DFT results

Compound, Space group, Case, Method, Remark, Result, experiment
dolomite CaMgC₂O₆, R-3, "+1.6% uniaxial strain along [11-20], other dimensions held", evGW0@r2SCAN, -, calculated energy band gap 9.15 eV, -
YCu2GeP, I4mm, on the lattice of YRu2GeP, LDA, doubtful, "near-Fermi-level density of states (DOS, window half-width ≈ 0.2 eV) 0.415 states/eV per atom", -
rhombohedral silver metaphosphate, R-3, -, revTPSS, -, me* 0.39 m_e, -
tetragonal TiTaRu₂Al₄, P4mm, -, PET-OMat-S (machine-learned potential), without LO-TO splitting, highest phonon wavenumber at q = 0 (without LO–TO splitting) 308 cm-1, -
hexagonal LaGa₂, P6/mmm, on the lattice of CaGa2, PBEsol, -, "near-Fermi-level density of states (DOS, window half-width ≈ 0.2 eV) 0.713 states/eV per atom; mean Fermi speed 4.074 10⁵ m/s", -
trigonal Mg₂CdZnO₄, P3m1, +1.2% biaxial strain in the (0001) plane, PET-MAD-S 1.6 (machine-learned potential), -, volume 13.0 Å3/atom, -
tetragonal KV₂S₂O, P4/mmm, "+1.6% biaxial strain in the (001) plane, other dimensions held", HSE06, -, "near-Fermi-level density of states (DOS, window half-width ≈ 0.4 eV) 0.157 states/eV per atom; max. atomic spin moment ms 1.879 μB; energy difference ΔE with respect to the unstrained lattice 7.240 meV atom⁻¹; average in-plane stress (tensile positive) 3.803 GPa", -
Cr4FeCoAl6, Amm2, -, PBEsol, not the ground state, "near-Fermi-level density of states (DOS, window half-width ≈ 0.4 eV) 0.619 states/eV per atom; spin polarisation near the Fermi level -26.46 %; max. atomic spin moment ms 2.467 μB", -
Ti8MoWRh6, I4/mmm, -, vdW-DF3-opt1, -, volume 14.8 Å3/atom, -
trigonal SrPb₂Te₃, P-3m1, -, LDA, -, elastic stiffness coefficient c13 36.78 GPa; elastic stiffness coefficient c33 67.13 GPa; elastic stiffness coefficient c44 43.11 GPa; Poisson's ratio νH in the Hill approximation 0.263; polycrystalline longitudinal sound velocity 3.338 km/s; polycrystalline shear wave velocity 1.894 km/s, -
In8Al2P8BiSb, Pm, -, r²SCAN, -, calculated smallest direct gap 0.233 eV, -
rhombohedral PbLaPSe, R3m, -, PBEsol+D3(BJ), -, me* 0.57 m_e, -
triclinic C₄H₄BI₃N₂, P-1, -, PET-MAD-S 1.6+D3(BJ) (machine-learned potential), -, G_VRH 6.46 GPa; modulus of elasticity (Hill average) 16.03 GPa; Poisson's ratio νH in the Hill approximation 0.241, -
hexagonal LaFBr₂, P6₃/mmc, -, PBEsol+D3(BJ), doubtful: it relaxed to a cell whose proportions differ from the given one's by over 8%, calculated smallest direct gap 3.378 eV, -
rhombohedral indium trihydride, R-3c, at 10 GPa, PBEsol, -, volume 8.7 Å3/atom, -
monoclinic Ga₂Al₃BAs₆, Cm, +1.2% biaxial strain in the (010) plane, LAK, -, me* 0.20 m_e, -
In4SnSe4, Pa-3, -, rev-vdW-DF2, -, me* 0.10 m_e, -
tetragonal FeSn₄, P4/mcc, +1% biaxial strain in the (001) plane, MACE-MPA-0 (machine-learned potential), -, volume 23.7 Å3/atom, -
tetragonal Pb₂NbO₄, I4/mmm, -, r²SCAN, doubtful, volume 15.1 Å3/atom, -
tetragonal Li₄RuO₄, I4/m, -, PBEsol, -, elastic stiffness coefficient c13 66.89 GPa; elastic stiffness coefficient c33 73.54 GPa; elastic stiffness coefficient c44 28.32 GPa; max. atomic spin moment ms 1.548 μB; Poisson's ratio νH in the Hill approximation 0.330; polycrystalline longitudinal sound velocity 5.718 km/s, -
tetragonal SiS2, I-42d, at 1.5 GPa, PBEsol, -, volume 20.6 Å3/atom, SiS2 (I-42d) at ambient pressure: volume 21.34 Å³/atom (diffraction)
tetragonal NaAgTlAlS₄, I-4, on the lattice of CuAgTlAlS4, PBEsol, -, calculated energy band gap 1.36 eV, -
triclinic C₆Al₂Cl₁₀N₂S₄, P-1, -2% uniaxial strain along [001], rVV10, doubtful, me* 1.76 m_e, -
hexagonal Ta₄Al₂₃, P6₃/mmc, -, r²SCAN, -, volume 17.1 Å3/atom, -